DFT results

Within HSE06, ilmenite SnZnO3 (-2% [0001] uniaxial strain) is found to have a computed Eg^dir of 3.482 eV, a reciprocal of the direction-averaged inverse hole effective mass of 3.032 mₑ, an elastic strain energy of 2.900 meV atom⁻¹ and a uniaxial normal stress (compression negative) of -3.763 GPa. In experiments on unstrained SnZnO3 (R-3), the band gap is 3.7 eV (powder, optical absorption). rutile SnO2 [P4_2/mnm] was studied in LDA+SOC, where its computed band gap equals 0.92 eV. In experiments on SnO2 (P42/mnm), the band gap is 3.5 eV (n-type electrode).